Computed values

Zr6GaSb [Pm-3] | GGA-PBEsol (remark: without LO-TO splitting) | ω<sub>max</sub>(Γ) 238 1/cm
PdGeTe [F-43m] | AM05 (remark: without LO-TO splitting) | ω<sub>max</sub>(Γ) 135 1/cm
Hg<sub>3</sub>CdSTe<sub>3</sub> [Amm2] | Stillinger-Weber (force field) (remark: without LO-TO splitting) | ω<sub>max</sub>(Γ) 335 1/cm
Sc<sub>3</sub>C<sub>2</sub> [P-3m1] | HSE (remark: without LO-TO splitting) | ω<sub>max</sub>(Γ) 630 1/cm
AlGaIn2Se4 [P1, no. 1], (001) biaxial strain, ε = -0.8% | r²SCAN (remark: without LO-TO splitting) | ω<sub>max</sub>(Γ) 386 1/cm
Ruddlesden–Popper Ti<sub>3</sub>Sr<sub>4</sub>O<sub>10</sub>, +1% (001) biaxial strain | r²SCAN (remark: without LO-TO splitting) | ω<sub>max</sub>(Γ) 749 1/cm
AuCsTe [Cmcm] | GGA-PBEsol (remark: without LO-TO splitting) | ω<sub>max</sub>(Γ) 193 1/cm
Au<sub>3</sub>Pt [P4/mmm] | EAM (force field) (remark: without LO-TO splitting) | ω<sub>max</sub>(Γ) 129 1/cm
Mg5Se2Te3 [I-4m2] | r²SCAN (remark: without LO-TO splitting) | ω<sub>max</sub>(Γ) 303 1/cm
Ir<sub>3</sub>Co<sub>2</sub>Ti<sub>3</sub> [P-62m] | r²SCAN (remark: without LO-TO splitting) | ω<sub>max</sub>(Γ) 286 1/cm
Cu<sub>2</sub>Ni<sub>3</sub>Y [P6/mmm], +0.75% (0001) biaxial strain | HSE (remark: without LO-TO splitting) | ω<sub>max</sub>(Γ) 301 1/cm
Al<sub>2</sub>InPAs<sub>2</sub> [P3m1] | r²SCAN (remark: without LO-TO splitting) | ω<sub>max</sub>(Γ) 422 1/cm
CdLi<sub>2</sub>Cl<sub>2</sub>Br<sub>2</sub> [Cmmm] | r2SCAN+D4 (remark: without LO-TO splitting) | ω<sub>max</sub>(Γ) 304 1/cm
TlAgGeBr<sub>6</sub> [P312] | r²SCAN (remark: without LO-TO splitting) | ω<sub>max</sub>(Γ) 199 1/cm
ThSiSe [I4/mmm], under +4.5% shear between [110] and [001] | HSE (remark: without LO-TO splitting) | ω<sub>max</sub>(Γ) 328 1/cm
Ga<sub>2</sub>ScYN<sub>4</sub> [P4/mmm] | GGA-PBEsol (remark: without LO-TO splitting) | ω<sub>max</sub>(Γ) 612 1/cm
tetragonal barium plumbate [I4/mcm], +2% (100) biaxial strain, out-of-plane dimension fixed | r²SCAN (remark: without LO-TO splitting) | ω<sub>max</sub>(Γ) 571 1/cm
V<sub>2</sub>HfC<sub>2</sub> [Immm] | GGA-PBEsol (remark: without LO-TO splitting) | ω<sub>max</sub>(Γ) 711 1/cm
WYO<sub>4</sub> [Cmmm] | HSE (remark: without LO-TO splitting) | ω<sub>max</sub>(Γ) 833 1/cm
cinnabar (HgS) [P3221], +2% biaxial strain in the (0001) plane | rev-vdW-DF2 (remark: without LO-TO splitting) | ω<sub>max</sub>(Γ) 325 1/cm; vs lab value: unstrained HgS (cinnabar, P3121): highest zone-centre phonon 347.6 cm⁻¹ (powder, Raman spectroscopy)
InScTeS<sub>5</sub> [P1] | PET-MAD-S 1.6 (machine-learned potential) (remark: without LO-TO splitting) | ω<sub>max</sub>(Γ) 377 1/cm
Ag<sub>2</sub>LaSi<sub>2</sub> [I4/mmm] | PET-OMat-S (machine-learned potential) (remark: without LO-TO splitting) | ω<sub>max</sub>(Γ) 416 1/cm
HfZrSn2As2 [P4mm] | SevenNet-l3i5 (machine-learned potential) (remark: without LO-TO splitting) | ω<sub>max</sub>(Γ) 197 1/cm
AlZnAgSc [F-43m] | DFT-LDA (remark: without LO-TO splitting) | ω<sub>max</sub>(Γ) 249 1/cm